In experiments on AgAuTe4 (P2/c), the volume is 27.81 Å³/atom (diffraction). At the DFT (PBEsol) level, AgAuTe4 (P2/c) shows an average volume per atom of 27 Å³/atom. Experimentally, Al2Be3O18Si6 (P6/mcc) has a volume of 11.63 Å³/atom (diffraction). At the HSEsol level, Al2Be3O18Si6 beryl shows an average volume per atom of 12 Å³/atom.